Computed values

With GFN1-xTB (tight binding), we obtain for Ag a G_VRH of 22.04 GPa, a Hill Young's modulus EH of 62.08 GPa, an elastic tensor component C11 of 131.3 GPa, an elastic tensor component C12 of 103.7 GPa, an elastic tensor component C44 of 30.15 GPa and a Hill-averaged Poisson ratio of 0.408. In the lab, it shows a shear modulus of 29 GPa (fcc), a Young's modulus of 78 GPa, a C11 of 124 GPa (single crystal, 300 K), a C12 of 93 GPa (single crystal, 300 K), a C44 of 46.1 GPa (fcc, 298 K) and a Poisson's ratio of 0.37 (fcc, 298 K).

With MACE-MPA-0 (machine-learned potential), we obtain for ordered PtSi0.25Ge0.75 [Pm] a G_VRH of 48.21 GPa and a Hill Young's modulus EH of 131.1 GPa.

With PET-OMat-S (machine-learned potential), we obtain for InAlAsSb [Pmm2] (on the lattice of GaAlAsSb) a G_VRH of 24.56 GPa and a Hill Young's modulus EH of 66.50 GPa.

With MACE-MPA-0 (machine-learned potential), we obtain for MnMoGe2 [P21] a G_VRH of 58.40 GPa and a Hill Young's modulus EH of 149.6 GPa.

With MACE-MPA-0 (machine-learned potential), we obtain for TiNbAl6 [C2/m] a G_VRH of 99.16 GPa and a Hill Young's modulus EH of 241.2 GPa.

Calculations on InBAs2 [P-4m2] with PET-OMat-S (machine-learned potential) yield a G_VRH of 34.62 GPa, a Hill Young's modulus EH of 89.88 GPa, an elastic tensor component C11 of 117.9 GPa, an elastic tensor component C12 of 44.13 GPa, an elastic tensor component C13 of 56.73 GPa and an elastic tensor component C33 of 118.0 GPa.

Calculations on ordered TiGa0.5Al0.5 [P4/mmm] with MACE-MPA-0 (machine-learned potential) yield a G_VRH of 71.10 GPa, a Hill Young's modulus EH of 179.4 GPa, an elastic tensor component C11 of 220.7 GPa, an elastic tensor component C12 of 50.95 GPa, an elastic tensor component C13 of 101.6 GPa and an elastic tensor component C33 of 179.9 GPa.

Calculations on WHfO4 [P21/c] with PET-MAD-S 1.6 (machine-learned potential) yield a G_VRH of 82.61 GPa, a Hill Young's modulus EH of 223.8 GPa, a Hill-averaged Poisson ratio of 0.355, a longitudinal wave velocity of the polycrystalline aggregate of 6.086 km s⁻¹, a transverse wave speed cT in a polycrystalline solid of 2.888 km s⁻¹ and a ΘD (elastic) of 423.6 K.

With PBE+D3, we obtain for LaAs [P63/mmc] (started as NiAs type) a G_VRH of 34.98 GPa, a Hill Young's modulus EH of 88.89 GPa and an E − E_rocksalt of 210.4 meV atom⁻¹.

With DFT (r2SCAN), we obtain for InCuSc2O4 [P-6m2] a G_VRH of 58.51 GPa, a Hill Young's modulus EH of 153.8 GPa, an elastic tensor component C11 of 227.9 GPa, an elastic tensor component C12 of 68.09 GPa, an elastic tensor component C13 of 80.77 GPa and an elastic tensor component C33 of 360.5 GPa.

With MACE-MPA-0 (machine-learned potential), we obtain for In2AlN3 [I-4m2] a G_VRH of 60.96 GPa, a Hill Young's modulus EH of 159.2 GPa, an elastic tensor component C11 of 233.1 GPa, an elastic tensor component C12 of 53.78 GPa, an elastic tensor component C13 of 115.9 GPa and an elastic tensor component C33 of 196.8 GPa.

Calculations on Pt8In2Sb [P4/mmm] with PET-OMAD-S (machine-learned potential) yield a G_VRH of 57.11 GPa, a Hill Young's modulus EH of 156.1 GPa, an elastic tensor component C11 of 247.9 GPa, an elastic tensor component C12 of 164.1 GPa, an elastic tensor component C13 of 171.1 GPa and an elastic tensor component C33 of 241.7 GPa.